First-principles data

Formula & Space group & Case & Method & Result & lab value \\
\hline
Co2(TeO3)F2 & Pnma, #62 & - & Boltzmann equation in the hybrid HSE06 & relative coherence contribution to the lattice thermal conductivity at 300 K (BTE, HSE06) 14.72 %; average phonon broadening relative to mode frequency at 300 K from the BTE with the HSE06 hybrid functional 2.78 % & - \\
Hf4C3N & Pm-3m, #221 & - & r²SCAN & shear modulus 207 GPa; E 489 GPa & - \\
Fe2RuTe3Se3 & Pmn21 & - & r2SCAN+rVV10 & bulk modulus K 117 GPa & - \\
Ba2AgP & Fm-3m & - & HSE & mean atomic volume 31.4 Å^3/atom & - \\
CdHfN2 & R-3m & temperature: 600, bands: hse06, carriers: holes, doping: 19 & strained cells' levels (r2SCAN, without spin-orbit coupling) & DP constant for holes 2.2 eV & - \\
NaCuO2 & Pmmn & temperature: 300 & Boltzmann equation in r2SCAN+U & mode-averaged phonon linewidth normalized by frequency at 300 K in r2SCAN with a Hubbard U correction 4.3 %; κ_C/(κ_P + κ_C) at T = 300 K (r2SCAN+U phonon BTE) 8.77 % & - \\
Ti3Se & I-4 & - & GGA-PBEsol & net spin moment 0.00 μB per atom & - \\
Al2H3F3 & R32 & - & r²SCAN & bulk modulus K 41 GPa & - \\
LuBO3 & C2/c & - & r²SCAN & mean atomic volume 11.5 Å^3/atom & LuBO3 (R-3c): volume = 11.31 Å³/atom (diffraction) \\
WMoTe2S2 & Pmma & - & r2SCAN+rVV10 & formation enthalpy -0.56 eV atom⁻¹ & - \\
CsBa2I5 & Cmcm, #63 & - & HSE & formation enthalpy -1.93 eV atom⁻¹ & - \\
LiPdCrO4 & P4_122, #91 & gap: HSE06, wavelength: 589, thickness: 200 & r2SCAN+U with independent particles and HSE06's gap, at 589 nm & index of refraction at λ = 589 nm (if hν is below the direct bandgap) 2.57; birefringence at 589 nm (if below the direct band gap) 0.054 & - \\
Li8Ti3TaN8 & P-3m1 & double counting: following, bands: r2scan, kelvin: 600, wavelength: 5000 & r2SCAN+DMFT at 600 K with no U on the anions, paramagnetic, from the conductivity under 0.5 eV & effective plasma frequency ω_p from the DMFT optical spectral weight below 0.5 eV 2.48 eV & - \\
BiRhS & P2_13, #198 & - & r2SCAN+rVV10 & formation enthalpy -0.52 eV atom⁻¹ & - \\
Lu2Sc2Ag3Al & P-4m2, #115 & - & GGA-PBEsol & shear modulus 33 GPa; E 87 GPa & - \\
BaSrHgGe & P4/nmm, #129 & - & r²SCAN & formation enthalpy -0.65 eV atom⁻¹ & - \\